Computed values

formula  space group  system  theory  remark  result  experiment
monoclinic Al6 Nb1 Ta1  C2/m  -  DFT (PBE)  -  computed band-gap energy 0.0 eV  -
monoclinic Cd1 S3 Se1 Zn3  Pm  ε_biax = +1.5% in the (001) plane, all other strains zero  DFT (PBEsol)  without LO-TO splitting  top zone-centre optical mode 316 cm⁻¹  -
orthorhombic O5 Ti1 W1  Amm2  -  DFT (r2SCAN)  -  longest O bond length in the first coordination shell 2.010 angstrom  -
Ag6InSi  P4/mmm  +1.5% biaxial strain in the (001) plane  DFT (r2SCAN)  -  a 4.191 angstrom; c-axis length 8.042 angstrom; crystal density 9.290 g/cm³; average nearest-neighbor distance 2.872 angstrom; shortest bond length from In to its first coordination sphere 2.963 angstrom; longest In bond length in the first coordination shell 2.967 angstrom  -
Pt2Ni2GeSi3  Pm  +0.5% uniaxial strain along [010]  PET-OMat-S (machine-learned potential)  -  elastic strain energy 0.040 meV per atom; axial stress under uniaxial loading (tensile positive) 0.273 GPa  -
orthorhombic Al1 Co1 Mo1 Ti1  Pmmm  +3% isotropic strain within the (010) plane  PET-OMat-S (machine-learned potential)  -  volume per atom 15 Å³/atom  -
hexagonal Hf1 N3 Zr2  P-6m2  -0.5% isotropic strain within the (0001) plane  RPBE  -  computed band-gap energy 0.0 eV  -
monoclinic O4 Si1 Sn1  C2  -  DFT-LDA  -  volume per atom 17 Å³/atom  -
orthorhombic Hf3 N8 Sn3  Imm2  -  DFT (PBEsol)  -  volume per atom 13 Å³/atom  -
hexagonal K5 Na1 Se3  P-62m  -  HSE06@PBE  -  computed direct gap E_g,dir 1.952 eV  -
GeWS3Se  P3m1  at 3 GPa  DFT (PBE)  -  density of states N(E) averaged over approximately E_F ± 0.2 eV 0.321 states/eV per atom  -
Al2Se3  R-3c  -  DFT (PBEsol)  -  directionally averaged hole effective mass (harmonic mean) 0.498 m₀  -
tetragonal C1 Ge2 Si1  P-4m2  -  GFN1-xTB (tight binding)  without LO-TO splitting  top zone-centre optical mode 456 cm⁻¹  -
rhombohedral Hg1 Te2 Zn1  R3m  +1% isotropic strain within the (0001) plane  PET-OMAD-S (machine-learned potential)  -  elastic strain energy 1.464 meV per atom; mean in-plane stress σ_∥ (positive = tensile) 0.735 GPa  -
cubic In1 La2 O6 Ru1  Fm-3m  -  SevenNet-l3i5 (machine-learned potential)  without LO-TO splitting  top zone-centre optical mode 793 cm⁻¹  -
HgZnS2  Cm  +1.5% biaxial strain in the (010) plane  Stillinger-Weber (force field)  -  volume per atom 23 Å³/atom  -
monoclinic Mg2 O3 Zn1  C2/c  -  r2SCAN0  doubtful: it includes the strain energy of another functional's geometry  configurational energy (Immm ordering taken as zero) -0.219 meV per atom  -
rhombohedral Hf2 N5 Zr3  R-3m  uniaxial [1-100] strain of +1.2%  PET-OMAD-S (machine-learned potential)  -  elastic strain energy 1.561 meV per atom; axial stress under uniaxial loading (tensile positive) 3.527 GPa  -
zinc-blende AlAs  F-43m  +4.5% shear deformation between [110] and [001]  GW (G0W0 from PBE)  -  computed band-gap energy 1.8 eV  unstrained AlAs (zinc blende, F-43m): band gap = 2.1 eV (photoresponse of surface barrier contact)
half-Heusler ScAuSn  F-43m  uniaxial [001] strain of +1.5%  CHGNet 0.3.0+D3(BJ) (machine-learned potential)  -  elastic strain energy 0.112 meV per atom; axial stress under uniaxial loading (tensile positive) 0.149 GPa  -
monoclinic La2 O8 Sb1 Ta1  Cm  +1% isotropic strain within the (010) plane  DFT (PBEsol)  -  computed band-gap energy 3.1 eV  -
monoclinic As1 Ga2 Sb1  C2/m  -  PET-OMat-S (machine-learned potential)  -  volume per atom 27 Å³/atom  -
tetragonal Ga2 Ir1 Mn1  P4/mmm  -  MS2  -  net spin moment 0.6 μB/atom  -
Mo1 S3  -  2D sheet, biaxial strain ε_∥ = +0.5%  DFT-LDA  -  CBM depth below vacuum 5.7 eV  -
orthorhombic Pd1 Pt3 Si4  Amm2  -  MACE-MPA-0 (machine-learned potential)  -  incompressibility 181 GPa  -
rhombohedral Ba1 Cl2 F2 Pb1  R-3m  -  DFT (PBE)  -  a 4.441 angstrom; c-axis length 28.41 angstrom; crystal density 4.655 g/cm³; average nearest-neighbor distance 2.843 angstrom  -
theta-Al2O3  -  -  revPBE  doubtful: it includes the strain energy of another functional's geometry  formation enthalpy -2.8 eV/atom  Al2O3 (corundum, R-3c): formation enthalpy = -1675.7 kJ/mol (single crystal, 298.15 K, combustion calorimetry)
SnSe2  Ibam  -  r2SCAN+D3(BJ)  -  volume per atom 33 Å³/atom  SnSe2 (P-3m1): volume = 25.64 Å³/atom (diffraction)
Bi2 Sc2 Se1 Te5  -  2D sheet  DFT (PBEsol)  -  computed direct gap E_g,dir 1.071 eV  -
hcp Pd  P63/mmc  -  PET-MAD-S 1.6 (machine-learned potential)  -  lowest zone-center optical phonon frequency (negative if imaginary) 71.38 cm⁻¹  -
ScAlO3 perovskite  Pnma  +2.4% biaxial strain in the (001) plane  B3LYP  -  computed direct gap E_g,dir 6.758 eV  -
orthorhombic Ba1 O6 Ru2 Sr1  Amm2  uniaxial [100] strain of +2%  MACE-MPA-0 (machine-learned potential)  -  elastic strain energy 2.960 meV per atom; axial stress under uniaxial loading (tensile positive) 3.526 GPa  -